DFT results

rigid-ion Morse (force field) gives MgNiO2 in P3m1 an average volume per atom of 9.4 Å3/atom. PET-OMat-S (machine-learned potential) gives Cd2HgZnSe4 in Cm (biaxially strained by +1% in the (001) plane) an average volume per atom of 28.7 Å3/atom. DFT (PBEsol) predicts that zinc-blende Si0.5Ge0.5 (biaxially strained by +1.6% in the (110) plane) has an average volume per atom of 21.8 Å3/atom. DFT-LDA predicts that Mg2Zn5O7 in R3m (under 12 GPa) has an average volume per atom of 10.8 Å3/atom. DFT (PBEsol) predicts that Nb3AsP2 in Cm (25% unlike-species pairs, Cm ordering) has an average volume per atom of 16.1 Å3/atom. DFT (PBE) predicts that CO2 in C2221 has an average volume per atom of 8.1 Å3/atom. In experiments on CO2 (Pa-3), the volume is 14.82 Å³/atom (150 K, diffraction). PET-OMat-S (machine-learned potential) predicts that LiZnPO4 in I-4 (uniaxial strain ε = +2% along [001]) has an average volume per atom of 12.3 Å3/atom. When unstrained LiZnPO4 (Cc) is measured, the volume is 11.97 Å³/atom (diffraction). MACE-MPA-0 (machine-learned potential) gives ZrSe2 in P42/nmc an average volume per atom of 24.3 Å3/atom. DFT (PBEsol) predicts that alpha-GeTe in R3m has an average volume per atom of 26.2 Å3/atom. When GeTe (Fm-3m) is measured, the volume is 27.27 Å³/atom (diffraction). SevenNet-l3i5 (machine-learned potential) gives Mg2CdO3 in Immm an average volume per atom of 11.1 Å3/atom. GFN1-xTB (tight binding) gives ordered Ge0.75Sn0.25 in P3m1 an average volume per atom of 26.2 Å3/atom. GFN1-xTB (tight binding) predicts that RuNi3Si8 in Cmmm has an average volume per atom of 15.2 Å3/atom. MACE-MPA-0 (machine-learned potential) predicts that Li2TaNbO6 in R-3 (uniaxial strain ε = +1.6% along [1-100]) has an average volume per atom of 11.1 Å3/atom. DFT (PBEsol) predicts that Na3SbAs2I2 in Fmm2 has an average volume per atom of 29.6 Å3/atom. DFT (PBE) predicts that Ti2Cr2FeSb2 in I4/m has an average volume per atom of 17.0 Å3/atom. PET-OMat-S (machine-learned potential) gives HfTaFe4 in P63mc (biaxially strained by +0.75% in the (0001) plane) an average volume per atom of 13.6 Å3/atom. AM05 gives CaB6 in Pm-3m an average volume per atom of 10.1 Å3/atom. Experimentally, CaB6 (Pm-3m) has a volume of 10.17 Å³/atom (diffraction). MACE-MPA-0 (machine-learned potential) predicts that MgAl2S4 in Fd-3m (biaxially strained by +0.5% in the (001) plane) has an average volume per atom of 19.2 Å3/atom. Measurements on unstrained MgAl2S4 (Pnma) find a volume of 19.10 Å³/atom (diffraction). PBE+D3(BJ) predicts that FeNbS4 in P-6m2 (spins alternating (10-10) planes) has an average volume per atom of 17.2 Å3/atom. DFT (PBE) gives ordered Sn0.5Si0.5C in P-4m2 an average volume per atom of 13.2 Å3/atom. DFT-LDA gives TiNb3Li4 in Im-3m an average volume per atom of 14.4 Å3/atom. DFT (PBEsol) predicts that PbZnTe2 in I4/mcm (at 4 GPa) has an average volume per atom of 25.3 Å3/atom. PET-MAD-S 1.6 (machine-learned potential) predicts that Ba3SrNb2O9 in P-3m1 (+3% biaxial strain in the (0001) plane) has an average volume per atom of 16.0 Å3/atom. As measured, unstrained Ba3SrNb2O9 (P63/mmc) has a volume of 16.33 Å³/atom (diffraction). PBE+D3(BJ) predicts that ordered Hf0.75Ti0.25Te2 in P2/m (biaxially strained by -0.75% in the (001) plane) has an average volume per atom of 27.3 Å3/atom.